Computed values

Calculations on Zr₂NiN₂Se₂ (space group R3̄m) with r²SCAN yield a mean atomic volume of 15.7 Å³/atom.

With r²SCAN, we obtain for Be₄CuIr (space group F4̄3m) a mean atomic volume of 9.2 Å³/atom.

Calculations on VPbO₄ (space group C2/c) with r2SCAN+U yield a mean atomic volume of 16.2 Å³/atom.

Calculations on Zr3C2As2 (space group R-3m) with PBEsol yield a mean atomic volume of 15.4 Å³/atom.

Calculations on Pd₃AgS₄ (space group Cmmm) with r²SCAN yield a mean atomic volume of 19.8 Å³/atom.

Calculations on Ti₆BiS₁₃Cl (space group R3̄) with HSE06+D3 yield a mean atomic volume of 21.0 Å³/atom.

With r2SCAN+rVV10, we obtain for SnTiAg₄S₆ (space group P3) a mean atomic volume of 20.4 Å³/atom.

Calculations on Al₄Ni₅Sb₂ (space group P3̄m1) with r²SCAN yield a mean atomic volume of 15.6 Å³/atom.

With r²SCAN, we obtain for Al₂Ge₂O₇ (space group P1̄) a mean atomic volume of 9.1 Å³/atom. Experiment gives Al2Ge2O7 (C2/c) a volume of 11.39 Å³/atom (diffraction).

With r2SCAN+D4, we obtain for Sb₃AsTe₂ (space group P3m1) a mean atomic volume of 30.3 Å³/atom.

Calculations on In₂Mn₃Cl₈ (space group P6₃mc) with r2SCAN+rVV10 yield a mean atomic volume of 27.0 Å³/atom.

With r²SCAN, we obtain for NaSc2Ti6Mo2N11 (space group R-3m) a mean atomic volume of 10.0 Å³/atom.

With r²SCAN, we obtain for CoRe₃B₃ (space group Cmcm) a mean atomic volume of 9.9 Å³/atom.

Calculations on Ni₂CaBaLi₃K₃Cs₂As₄S₄ (space group P1̄) with r2SCANh yield a mean atomic volume of 26.2 Å³/atom.

Calculations on selenium dioxide (SeO₂) (space group P2₁/c) with vdW-DF-cx yield a mean atomic volume of 15.9 Å³/atom. In experiments on SeO2 (P42/mbc), the volume is 14.75 Å³/atom (286 K, diffraction).

Calculations on Li2H4TeO6 (space group C2/m) with r2SCAN+D4 yield a mean atomic volume of 8.3 Å³/atom.